Computed values

compound, symmetry, case, measured, functional, result
AuSn, #156, -, "AuSn (P63/mmc): formation enthalpy -30.5 kJ/mol (at 273 K, by metal solution calorimetry)", PET-OMAD-S (machine-learned potential), formation energy from the elements 0.00 eV/atom
CoNiF4, #65, "+3.6% equibiaxial strain in (001), other strain components zero", -, PBEsol, total magnetic moment per atom 0.17 μB per atom
SnSiO4, F222, "-3% biaxial strain in the (001) plane, other dimensions held", -, rigid-ion Morse (force field), E_strained − E_unstrained 16.71 meV atom⁻¹; half-trace of the in-plane stress tensor (compression negative) -5.120 GPa
alpha-Zr, #194, -, -, vdW-DF, density of states within about 0.2 eV of the Fermi energy 1.040 states/eV per atom; mean Fermi speed 3.237 10⁵ m/s